DFT results

When CaTe (Fm-3m) is measured, the volume is 31.93 Å³/atom (diffraction). PET-OMAD-S (machine-learned potential) predicts that rock-salt CaTe (Fm-3m) has a mean atomic volume of 31 Å^3/atom.
DFT-PBEsol gives V(Ge)⁰ (site 2 of 2) in Si2CGe (Pm) (32-atom cell, from the pure elements) a formation energy E_f of 2.7 eV.
PET-OMat-S (machine-learned potential) predicts that Sn substituting for Bi (site 2 of 3) in a sheet of In2SbBi (1 in 6) has a substitution energy of 0.2 eV.
In experiments on CaMgSi (Pnma), the band gap is 0.26 eV (photoemission). DFT-HSE06 predicts that CaMgSi (Pnma) has a computed lowest direct bandgap of 0.281 eV.
Experiment gives HfSiO4 (amorphous) a band gap of 6.0 eV. DFT-PBEsol gives HfSiO4 (Cmmm) a computed band gap of 1.7 eV.
WC predicts that Ga4As3P (P-43m) has a formation energy referenced to the F-43m phases of GaP and GaAs of 5.154 meV/atom.
PET-OMat-S+D3(BJ) (machine-learned potential) gives a sheet of InSbSTe2 (R3m) (2 layers) a cleavage energy of 0.4 J m⁻².
PBE0@PBE predicts that the (0001) surface of β-Ge3N4 (P63/m) (4.6 Å film) has a computed lowest direct bandgap of 2.355 eV.
SevenNet-l3i5 (machine-learned potential) predicts that N substituting for C in rock-salt TiC (Fm-3m) (1 in 16) has a substitution energy of -2.1 eV.
PET-OMAD-S (machine-learned potential) predicts that the (100) face of D022 TiAl3 (3.8 Å film) has a γ_surf of 1.8 J m⁻².
DFT-PBE predicts that LiFeF4 (Cmmm) (remark: not the ground state) has a G_H of 29.67 GPa, a VRH Young's modulus of 74.99 GPa, a largest on-site spin moment of 4.165 μB, a ν_H of 0.264, a polycrystalline P-wave velocity of 5.247 km/s and an aggregate shear-wave velocity V_S of 2.971 km/s.
PET-OMAD-S (machine-learned potential) predicts that the (110) face of potarite (PdHg) (P4/mmm) (6.3 Å film) has a γ_surf of 1.0 J m⁻².
DFT (LDA) predicts that the (100) face of TiNbO4 (I-4m2) (3.9 Å film) has a DOS within ~0.2 eV of E_F of 0.375 states/eV per atom.
DFT-PBEsol predicts that a (110)-oriented film of PtAl2 (about 8 Å thick, with Ni for the outermost Al) has a DOS within ~0.2 eV of E_F of 0.702 states/eV per atom.
HSE06@PBE gives NaAuF4 (I4/mcm) (remark: doubtful) a computed width of the largest electronic gap close to E_F of 4.121 eV.
DFT-r2SCAN predicts that Pb3CdTe4 (C2/m) has a computed lowest direct bandgap of 1.353 eV.